{"formula": "(112̄0) hexagonal intermetallic IrCo₂Ni surface", "sg": "P6̄m2", "case": "6.5 Å film", "xc": "DFT (PBEsol)", "electronic density of states near the Fermi level (within about 0.2 eV) [states/eV per atom]": 1.540, "spin polarisation of the electronic states near the Fermi level [%]": -40.71, "highest spin magnetic moment among all atomic sites [μB]": 1.917}
{"formula": "(1 0 0) tetragonal intermetallic ScHfIr₂ surface", "sg": "I4/mmm", "case": "6.6 Å film", "xc": "DFT (PBEsol)", "work function [eV]": 4.33}
{"formula": "orthorhombic AgSe₂NbO₇", "sg": "Cmcm", "case": "Te incorporated on the Se sublattice (Te_Se), 1 in 8", "xc": "ωB97X", "calculated largest eigenvalue gap in the neighborhood of the Fermi level [eV]": 7.832, "calculated energy separation between the highest filled and lowest empty states [eV]": 7.832, "experimental value": "undoped AgSe2NbO7 (Cmcm): band gap 3.12 eV (powder, 295 K, diffuse reflectance)"}
{"formula": "tetragonal BaBi₄O₆Cl₂", "sg": "I4/mmm", "case": "I incorporated on the Cl sublattice (I_Cl), 1 in 4", "xc": "HSE06+D3(BJ)", "remark": "doubtful: it includes the strain energy of another functional's geometry", "substitution energy [eV]": 0.67}
{"formula": "intermetallic Ba₃Pd₃Cu", "case": "thin (001)-oriented layer, about 15 Å thick (on the ordered crystal's own axes), with Au for the outermost Pd", "xc": "HSE06 hybrid DFT", "electronic density of states near the Fermi level (within about 0.2 eV) [states/eV per atom]": 0.548}
{"formula": "RhNiCu2", "sg": "R-3m", "case": "neutral Rh vacancy, 36-atom cell", "xc": "DFT (PBEsol)", "electronic density of states near the Fermi level (within about 0.4 eV) [states/eV per atom]": 1.166, "spin polarisation of the electronic states near the Fermi level [%]": -16.99, "highest spin magnetic moment among all atomic sites [μB]": 0.349}
{"formula": "monoclinic MoVSeTe₃", "sg": "C2/m", "case": "atomically thin sheet, 3 layers", "xc": "HSE06 hybrid DFT", "electronic density of states near the Fermi level (within about 0.2 eV) [states/eV per atom]": 0.400}
{"formula": "rhombohedral Pb₇Se₆Te", "sg": "R3̄m", "xc": "mTASK", "calculated largest eigenvalue gap in the neighborhood of the Fermi level [eV]": 1.467, "calculated energy separation between the highest filled and lowest empty states [eV]": 1.467}
{"formula": "tetragonal intermetallic Zr₅Ni₄Al", "sg": "P4/m", "case": "vanadium incorporated on the Zr sublattice (4-fold site), 1 in 15", "xc": "r2SCAN+rVV10", "remark": "doubtful: it includes the strain energy of another functional's geometry", "substitution energy [eV]": 0.78}
{"formula": "triclinic InAl₃B₂P₆", "sg": "P1", "xc": "r2SCAN meta-GGA", "unit cell dimension a [angstrom]": 3.656, "unit cell dimension b [angstrom]": 6.183, "c-axis lattice parameter [angstrom]": 9.783}
{"formula": "La2ScAlO6", "sg": "R-3", "xc": "DFT (PBEsol)", "volume [Å³ per atom]": 11.9}
{"formula": "(0 1 0) orthorhombic lanthanum indium germanide La₂InGe surface", "sg": "Amm2", "case": "9.2 Å film", "xc": "HSEsol", "work function [eV]": 3.09}